First-principles data

r²SCAN predicts that C1 Nb1 Zr1 (#164) ((2+2) SL) has an E_form of -0.66 eV atom⁻¹. PET-OMat-S (machine-learned potential) predicts that Co2 Mn1 (#69) has a G_VRH of 53.01 GPa, a polycrystalline Young's modulus (Hill) of 139.0 GPa, an ω_max(Γ) of the simulation cell of 265.7 cm-1, an isotropic Poisson ratio (VRH) of 0.311, a longitudinal wave velocity of the polycrystalline aggregate of 4.775 km s⁻¹ and an isotropic aggregate VS of 2.499 km s⁻¹. GGA-PBEsol predicts that ordered YSn₀.₅Ge₀.₅ (#12) ((2+2) SL) has a bulk modulus of 78 GPa. PET-OMAD-S+D3(BJ) (machine-learned potential) gives CsKAu2Cl8 (C2) (1 + 1 superlattice) a cell volume per atom of 26.9 Å³/atom. r2SCAN+rVV10 gives an atomically thin sheet of Ga2 Mn2 Se5 (two monolayers stacked with a 180° twist, selenium above deeper-lying selenium) a near-Fermi-level density of states (DOS, window half-width ≈ 0.2 eV) of 0.056 states/eV per atom, a largest local magnetic moment (spin contribution) of 4.525 μB and a bilayer binding energy of 0.261 J m⁻². r²SCAN predicts that Au1 Ir3 Ni1 (#10) ((1+1) SL) has a near-Fermi-level density of states (DOS, window half-width ≈ 0.4 eV) of 1.037 states/eV per atom, a near-EF spin polarization of -17.14 % and a largest local magnetic moment (spin contribution) of 0.810 μB. MACE-MPA-0 (machine-learned potential) predicts that wurtzite GaP (#186) has a cell volume per atom of 21.0 Å³/atom. Experimentally, GaP (F-43m) has a volume of 20.24 Å³/atom (diffraction). r²SCAN predicts that Co2 Fe2 Ni1 Pt1 (#191) ((2+2) SL) has a near-Fermi-level density of states (DOS, window half-width ≈ 0.4 eV) of 0.678 states/eV per atom, a near-EF spin polarization of -65.59 % and a largest local magnetic moment (spin contribution) of 2.909 μB. MACE-MPA-0 (machine-learned potential) gives Cu3Ag3In2 (R-3m) (1 + 1 superlattice) a cell volume per atom of 16.8 Å³/atom. HSE predicts that Bi1 In8 Sb1 (#164) ((2+2) SL) (remark: doubtful: it includes the strain energy of another functional's geometry) has an E_form of 0.03 eV atom⁻¹. HISS gives Co1 Pt1 Rh1 W1 (#28) ((2+2) SL) a calculated band-gap energy of 0.00 eV. SevenNet-0 (machine-learned potential) predicts that Cr3Ge (Pm-3n) has an E_form of -0.23 eV atom⁻¹.